BiLa (P4/mmm, tetragonal) (under 6 GPa) was studied in r²SCAN, where its cell volume per atom equals 29.6 Å3/atom.

Within PET-OMat-S (machine-learned potential), Zr2TiBi (Cmcm) (-1.5% uniaxial strain along [001]) (remark: doubtful: it relaxed to a cell whose proportions differ from the given one's by over 8%) is found to have a cell volume per atom of 23.1 Å3/atom.

Al4BaO7 (C2/c, monoclinic) (+1.2% [001] uniaxial strain) was studied in MACE-MPA-0 (machine-learned potential), where its cell volume per atom equals 14.4 Å3/atom.

Within GGA-PBEsol, GaIn3BSb5 (R3m, rhombohedral) is found to have a cell volume per atom of 30.0 Å3/atom.

Within PET-OMat-S (machine-learned potential), V2Ta5 (R-3m, rhombohedral) is found to have a cell volume per atom of 17.0 Å3/atom.

Within HSE06+D3, C5H4N2O3Se2 (P-1, triclinic) is found to have a cell volume per atom of 12.1 Å3/atom.

Within PET-MAD-S 1.6 (machine-learned potential), Au2SnSb (P4/mmm) (-1.6% uniaxial strain along [110]) is found to have a cell volume per atom of 23.1 Å3/atom.

Ru3Ti2Zr2N7 (R3m, rhombohedral) ((0001)-plane biaxial strain: -1.5%) was studied in r²SCAN, where its cell volume per atom equals 10.2 Å3/atom.

RhFeZr2 (Cmmm, orthorhombic) was studied in r²SCAN, where its cell volume per atom equals 17.1 Å3/atom.

KBiSTe (R3m) was studied in GGA-PBEsol, where its cell volume per atom equals 31.0 Å3/atom.

Within MACE-MPA-0 (machine-learned potential), RuMo3CN (Imm2, orthorhombic) (+0.5% [100] uniaxial strain) is found to have a cell volume per atom of 12.1 Å3/atom.

Within r²SCAN, ZrHfSc6Mg4 (I4/mmm, tetragonal) is found to have a cell volume per atom of 23.5 Å3/atom.

TaAu3 (Pmmn) was studied in HSE, where its cell volume per atom equals 17.2 Å3/atom.

Within PET-MAD-S 1.6+D3(BJ) (machine-learned potential), Ga2Al2SSe5 (Cm, monoclinic) is found to have a cell volume per atom of 21.7 Å3/atom.

Within optB86b-vdW, CrNb7 (I4/mmm, tetragonal) is found to have a cell volume per atom of 17.2 Å3/atom.

W3TaC2N2 (Cm, monoclinic) (+0.8% [001] uniaxial strain) was studied in PET-MAD-S 1.6 (machine-learned potential), where its cell volume per atom equals 10.5 Å3/atom.

Within HSE12s, ScMgS2 (R-3m, rhombohedral) is found to have a cell volume per atom of 17.4 Å3/atom.

Within BEEF-vdW, CdPt2Cr (P4/mmm, tetragonal) is found to have a cell volume per atom of 16.3 Å3/atom.

WMo3Mg4N8 (Imm2, orthorhombic) ((001)-plane biaxial strain: -1%) was studied in GGA-PBEsol, where its cell volume per atom equals 9.4 Å3/atom.

InZnRh4Sc2 (R-3m, rhombohedral) was studied in HSE, where its cell volume per atom equals 15.6 Å3/atom.

rock-salt NpS ((001)-plane biaxial strain: +0.8%) was studied in r²SCAN, where its cell volume per atom equals 22.4 Å3/atom.

InFeRuTa (F-43m, cubic) was studied in vdW-DF3-opt2, where its cell volume per atom equals 15.0 Å3/atom.

Sn3Ca2O8 (C2/m, monoclinic) was studied in r2SCAN-L, where its cell volume per atom equals 14.0 Å3/atom.

Ni2PtFe5 (I4/mmm, tetragonal) was studied in PET-OMat-S (machine-learned potential), where its cell volume per atom equals 12.1 Å3/atom.

Within N12, Co4V3ZrGe4 (Pm, monoclinic) is found to have a cell volume per atom of 13.1 Å3/atom.

When unstrained C5H3I2N (Fmm2) is measured, the volume is 16.30 Å³/atom (148 K, diffraction). Within HSE06+D3, C5H3I2N (Fmm2) (-0.75% uniaxial strain along [100]) is found to have a cell volume per atom of 17.0 Å3/atom.

CoPtGeSi3 (R3m) was studied in HSE, where its cell volume per atom equals 14.5 Å3/atom.

MnCu5 (Amm2) was studied in GGA-PBEsol (remark: not the ground state), where its cell volume per atom equals 11.6 Å3/atom.

When SnO2 (P42/mnm) is measured, the volume is 11.92 Å³/atom (diffraction). Within rigid-ion Morse (force field), SnO2 (I4/m, tetragonal) is found to have a cell volume per atom of 15.1 Å3/atom.

Pd4Co3Fe8Mn (P4mm, tetragonal) was studied in MACE-MPA-0 (machine-learned potential), where its cell volume per atom equals 12.8 Å3/atom.

Within GGA-PBEsol, MnFe5Ga4 (P4/mmm) is found to have a cell volume per atom of 11.4 Å3/atom.

Within GGA-PBEsol, SnCd5Se5Te (P2/m) (at 3 GPa) is found to have a cell volume per atom of 22.8 Å3/atom.